{"compound": "Hf₂NbS₁₀Zr₂", "space_group": "P3m1", "system": "+1% biaxial strain in (0001), no Poisson relaxation", "method": "MGGAC", "DOS within ~0.4 eV of EF [states/eV per atom]": 0.184}
{"compound": "CrN₄NbZr₂", "space_group": "I4̄m2", "system": "FM state", "method": "r2SCAN meta-GGA", "DOS within ~0.4 eV of EF [states/eV per atom]": 0.333, "spin polarisation of the electronic states near the Fermi level [%]": 16.71, "maximum atom-resolved spin moment [μ_B]": 3.088}
{"compound": "SrCa2Pt9", "space_group": "R-3m", "system": "on the lattice of SrCa2Ni9", "method": "DFT (PBEsol)", "DOS within ~0.4 eV of EF [states/eV per atom]": 0.433}
{"compound": "GePdSi", "space_group": "Pnma", "method": "LAK", "DOS within ~0.4 eV of EF [states/eV per atom]": 0.247}
{"compound": "AgAu₂CaIn₃Y₂", "space_group": "Ima2", "method": "r2SCAN meta-GGA", "DOS within ~0.4 eV of EF [states/eV per atom]": 0.432, "total energy with respect to the Amm2-ordered phase [meV/atom]": -4.614}
{"compound": "Pt5Se9Te", "space_group": "Cm", "system": "-1.2% uniaxial strain along [001]", "method": "r2SCAN+D3(BJ)", "DOS within ~0.4 eV of EF [states/eV per atom]": 0.251, "E_strained − E_unstrained [meV/atom]": 0.662, "axial stress under uniaxial loading (tensile positive) [GPa]": -0.788}
{"compound": "Au₂U", "space_group": "Cmmm", "system": "+1% (001) biaxial strain", "method": "r2SCAN meta-GGA", "DOS within ~0.4 eV of EF [states/eV per atom]": 0.876, "maximum atom-resolved spin moment [μ_B]": 2.666, "E_strained − E_unstrained [meV/atom]": 3.235, "half-trace of the in-plane stress tensor (compression negative) [GPa]": 2.443, "experiment": "unstrained Au2U (P6/mmm): ordered moment 1 μB (for U, 2 K, magnetometry and neutron diffraction)"}
{"compound": "Si5S6", "space_group": "C2/m", "system": "+0.8% uniaxial strain along [100]", "method": "AM05", "DOS within ~0.4 eV of EF [states/eV per atom]": 0.302}
{"compound": "As₈Te₃", "space_group": "R3̄m", "system": "-4.5% (0001) biaxial strain", "method": "r2SCAN meta-GGA", "DOS within ~0.4 eV of EF [states/eV per atom]": 0.264}
{"compound": "Co₃Cu₆TiZr₂", "space_group": "Fmmm", "system": "-1.6% (001) biaxial strain", "method": "r2SCAN meta-GGA", "DOS within ~0.4 eV of EF [states/eV per atom]": 0.379, "E_strained − E_unstrained [meV/atom]": 3.565, "half-trace of the in-plane stress tensor (compression negative) [GPa]": -2.668}
{"compound": "Co₃NiRu₂", "space_group": "Pm", "system": "pressurized to 1.5 GPa", "method": "DFT (PBEsol)", "DOS within ~0.4 eV of EF [states/eV per atom]": 1.282, "spin polarisation of the electronic states near the Fermi level [%]": -11.06, "maximum atom-resolved spin moment [μ_B]": 1.607}
{"compound": "Hf₃Mo₄N₇", "space_group": "C2/m", "method": "HSE06 hybrid DFT", "DOS within ~0.4 eV of EF [states/eV per atom]": 0.284}
{"compound": "Co₂PdSe₄", "space_group": "P1", "system": "ordered variant in P1", "method": "r2SCAN+rVV10", "DOS within ~0.4 eV of EF [states/eV per atom]": 0.494}
{"compound": "Cd₂Co", "space_group": "Fddd", "method": "vdW-DF2", "DOS within ~0.4 eV of EF [states/eV per atom]": 0.608, "spin polarisation of the electronic states near the Fermi level [%]": -32.29, "maximum atom-resolved spin moment [μ_B]": 1.111}
{"compound": "CoRhSiTi", "space_group": "Cmmm", "system": "-1% (001) biaxial strain", "method": "DFT (PBEsol)", "DOS within ~0.4 eV of EF [states/eV per atom]": 0.671, "E_strained − E_unstrained [meV/atom]": 3.848, "half-trace of the in-plane stress tensor (compression negative) [GPa]": -4.747}
{"compound": "Mg2Pt9Ir", "space_group": "P4/mmm", "method": "HSE06 hybrid DFT", "DOS within ~0.4 eV of EF [states/eV per atom]": 0.518, "spin polarisation of the electronic states near the Fermi level [%]": -3.96}
{"compound": "CuRuZn₂", "space_group": "P4/mmm", "method": "r2SCAN meta-GGA", "DOS within ~0.4 eV of EF [states/eV per atom]": 0.577, "total energy with respect to the Fm3̄m-ordered phase [meV/atom]": 16.86}
{"compound": "GdMoO₄", "space_group": "I4₁/amd", "method": "r2SCAN meta-GGA", "DOS within ~0.4 eV of EF [states/eV per atom]": 0.353, "spin polarisation of the electronic states near the Fermi level [%]": 86.38, "maximum atom-resolved spin moment [μ_B]": 6.770}
{"compound": "Mo₆NbTa₅", "space_group": "Immm", "system": "-1.5% (100) biaxial strain", "method": "DFT (PBEsol)", "DOS within ~0.4 eV of EF [states/eV per atom]": 0.681, "E_strained − E_unstrained [meV/atom]": 8.566, "half-trace of the in-plane stress tensor (compression negative) [GPa]": -5.675}
{"compound": "S₈SnTaTiV", "space_group": "P2/m", "method": "rev-vdW-DF2", "DOS within ~0.4 eV of EF [states/eV per atom]": 0.388, "spin polarisation of the electronic states near the Fermi level [%]": 39.17, "maximum atom-resolved spin moment [μ_B]": 1.338}
{"compound": "Al₂CoCu₆Ru₃", "space_group": "Cm", "system": "uniaxial [010] strain of +4.5%, laterally clamped", "method": "r2SCAN meta-GGA", "DOS within ~0.4 eV of EF [states/eV per atom]": 0.556, "spin polarisation of the electronic states near the Fermi level [%]": -11.70, "maximum atom-resolved spin moment [μ_B]": 2.096}
{"compound": "Co₂Pt₅Zr", "space_group": "I4/mmm", "system": "AFM stacking of FM (100) layers", "method": "HSE12s", "DOS within ~0.4 eV of EF [states/eV per atom]": 0.256, "maximum atom-resolved spin moment [μ_B]": 2.622}
{"compound": "Al₆NbTi", "space_group": "Cmme", "system": "pressurized to 6 GPa", "method": "r2SCAN meta-GGA", "DOS within ~0.4 eV of EF [states/eV per atom]": 0.279}
{"compound": "Pt₃SnTe₈", "space_group": "P2/m", "system": "-3% (010) biaxial strain", "method": "DFT (PBEsol)", "remark": "doubtful: it relaxed to a cell whose proportions differ from the given one's by over 8%", "DOS within ~0.4 eV of EF [states/eV per atom]": 0.377, "E_strained − E_unstrained [meV/atom]": 18.02, "half-trace of the in-plane stress tensor (compression negative) [GPa]": -4.041}